Computed values

PBEsol predicts that tetragonal indium gold antimonide (InAu2Sb) in P4/mmm, no. 123 has a density of states within about 0.2 eV of the Fermi energy of 0.394 states/eV per atom and an average electron speed at the Fermi level of 10.64 10⁵ m/s.
PET-OMAD-S (machine-learned potential) predicts that cubic intermetallic RhSn in P2_13, no. 198 (P = 3 GPa) has a volume of 16.5 Å³/atom. In the lab, RhSn (P213) at ambient pressure shows a volume of 16.92 Å³/atom (diffraction).
MS2 gives trigonal sodium lithium scandium sulfide (NaLiSc2S4) in P3m1, no. 156 ((0001)-plane biaxial strain: -4.5%, cell clamped out of plane) a calculated E_g^dir of 2.603 eV.
HSE12s gives LiIn2Te3I in Cm a calculated E_g^dir of 1.982 eV.
MACE-MPA-0 (machine-learned potential) predicts that MgCdZn2O4 in I-42m has an elastic stiffness c44 of 52.42 GPa, an isotropic Poisson ratio (VRH) of 0.360, a polycrystalline longitudinal sound velocity of 5.445 km/s, a shear sound speed (polycrystalline) of 2.549 km/s and a Debye temperature derived from elastic moduli of 360.0 K.
B3PW91 gives tetragonal lead aluminum bismuth oxide (Pb2AlBiO6) in I4/m, no. 87 a calculated bandgap energy of 1.97 eV.
r2SCAN gives rhombohedral In7P2AsSb4 in R3m, no. 160 a volume of 31.5 Å³/atom.
r²SCAN+D3(BJ) gives monoclinic Al4S2Se3Te in Pm, no. 6 a formation energy per atom of -0.92 eV per atom.
r2SCAN predicts that cubic palladium germanide (Pd3Ge) in Fm-3m, no. 225 has a density of states within about 0.2 eV of the Fermi energy of 0.441 states/eV per atom and an average electron speed at the Fermi level of 7.725 10⁵ m/s.
PET-OMat-S (machine-learned potential) gives trigonal copper zinc oxide (CuZnO2) in P3m1, no. 156 (-1% [1-100] uniaxial strain) an energy relative to the unstrained structure of 0.341 meV atom⁻¹ and a tension-positive uniaxial stress of -0.939 GPa.
HSE06 gives orthorhombic CdMgSeTe in Pmn2_1, no. 31 (constrained to the HgMgSeTe lattice) a calculated bandgap energy of 1.90 eV.
r2SCAN gives monoclinic BaAg2GeS3Se in P2_1, no. 4 a hole effective mass m_h* harmonically averaged over directions of 0.455 m_e.